Calculated properties

Within DFT-r2SCAN, Cu2ZnCl4 (space group I-42m) is found to have an E<sub>form</sub> of -0.9 eV atom⁻¹.
Within DFT-PBE, Co<sub>2</sub>MnAl (space group Fm-3m, cubic) is found to have an E<sub>form</sub> of -0.3 eV atom⁻¹. As measured, Co2MnAl (alloy, Pm-3m) has a formation enthalpy of -110.4 kJ/mol (298 K, high-temperature direct synthesis calorimetry).
Li<sub>2</sub>TiS<sub>2</sub> (space group P-3m1, trigonal) was studied in DFT-r2SCAN, where its E<sub>form</sub> equals -1.4 eV atom⁻¹.
YbYAlO4 (space group I4mm) was studied in DFT-r2SCAN, where its E<sub>form</sub> equals -3.5 eV atom⁻¹.
Cs<sub>2</sub>CaSbI (space group P4/nmm, tetragonal) was studied in optB86b-vdW, where its E<sub>form</sub> equals -1.2 eV atom⁻¹.
K<sub>2</sub>Ni<sub>3</sub>Te<sub>4</sub> (space group Fmmm, orthorhombic) was studied in DFT-r2SCAN, where its E<sub>form</sub> equals -0.5 eV atom⁻¹.
Within DFT-r2SCAN, KHgF<sub>3</sub> (space group R3c, rhombohedral) is found to have an E<sub>form</sub> of -2.2 eV atom⁻¹.
Within r2SCAN+rVV10, MnPdP (space group P4/nmm, tetragonal) is found to have an E<sub>form</sub> of -0.5 eV atom⁻¹.
Within DFT-r2SCAN, KTi2F7 (space group I4/mmm) is found to have an E<sub>form</sub> of -3.5 eV atom⁻¹.
Within DFT-r2SCAN, Cs<sub>3</sub>AlS<sub>3</sub> (space group C2/m, monoclinic) is found to have an E<sub>form</sub> of -1.5 eV atom⁻¹.
Within r2SCAN+U, huntite-type GdCr<sub>3</sub>(BO<sub>3</sub>)<sub>4</sub> is found to have an E<sub>form</sub> of -2.8 eV atom⁻¹.
SrFe(SO<sub>4</sub>)<sub>2</sub> (space group C2/m, monoclinic) was studied in r2SCAN+U, where its E<sub>form</sub> equals -2.1 eV atom⁻¹.
Within DFT-r2SCAN, GdHS (space group P6<sub>3</sub>/mmc, hexagonal) is found to have an E<sub>form</sub> of -1.7 eV atom⁻¹.
Li<sub>3</sub>As (space group P6/mmm, hexagonal) was studied in DFT-PBE, where its E<sub>form</sub> equals -0.6 eV atom⁻¹. In the lab, Li3As (P63/mmc) shows a formation enthalpy of -340 kJ/mol.
Within DFT-r2SCAN, Li3Sn (space group Fm-3m) is found to have an E<sub>form</sub> of -0.4 eV atom⁻¹.
Within r2SCAN+rVV10, Li3Sc3Te2O12 (space group P1) is found to have an E<sub>form</sub> of -2.5 eV atom⁻¹.